Calculated properties

Q: What does HSE06 give for CsLiPtF6 in P312?
A: The lowest optical phonon frequency at Γ (imaginary shown as negative) is 43.62 1/cm.

Task: estimate the SevenNet-0 (machine-learned potential) result for MgYPdAg in F-43m.
Answer: bulk modulus B_0 72 GPa

Task: estimate the r2SCAN result for Ca5B3O9F in Cm (+0.75% uniaxial strain along [010]).
Answer: static relative permittivity 10.6

Task: estimate the r2SCAN result for CrAu4 in C2/m.
Answer: mean density of states in a window of roughly ±0.4 eV centred on E_F 0.366 states/eV per atom and largest atomic spin magnetic moment 3.910 Bohr magnetons
In the lab, CrAu4 (Au4X structure, I4/m) shows an ordered moment of 3.2 μB (for Cr, literature magnetic measurement).

Q: What does MACE-MPA-0 (machine-learned potential) give for CaMgCu in P4/nmm?
A: The G_Hill is 15.93 GPa, the aggregate Young's modulus Y (VRH) is 41.47 GPa, the single-crystal elastic constant C11 is 45.34 GPa, the single-crystal elastic constant C12 is 30.35 GPa, the single-crystal elastic constant C13 is 28.16 GPa and the single-crystal elastic constant C33 is 50.06 GPa.

Q: What does PBEsol+DMFT give for CrAl5 in P6322?
A: The max. long-lived d moment (PM state) is 0.332 Bohr magnetons, the maximum short-time (τ = 0) d-shell moment is 2.068 Bohr magnetons and the quasiparticle mass renormalisation is 1.301.

Q: What does HSE06 give for Au2S in Pn-3m (at 1 GPa)?
A: The calculated minimum direct band gap is 2.941 eV.

Task: estimate the r2SCAN+D3(BJ) result for Ag3SbTe4 in I-42m.
Answer: heat of formation -0.01 eV atom⁻¹

Task: estimate the r2SCAN result for Ta3Cu in Cmmm.
Answer: polycrystalline shear wave velocity 1.926 km s⁻¹ and θ_D from the mean sound velocity 253.5 K

Q: What does HSE06+D3 give for N in Cmcm (+1.5% uniaxial strain along [010]) (remark: doubtful: two programs disagree under rev-vdW-DF2)?
A: The cell parameter a is 4.641 Å and the b-axis length is 6.257 Å.

Task: estimate the HSE06+D3 result for Au2N2C2SO in Pm (+3% biaxial strain in the (001) plane).
Answer: lowest optical phonon frequency at Γ (imaginary shown as negative) 43.78 1/cm

Q: What does mBEEF give for HfAsBi in P4/nmm (remark: doubtful)?
A: The mean density of states in a window of roughly ±0.4 eV centred on E_F is 0.186 states/eV per atom.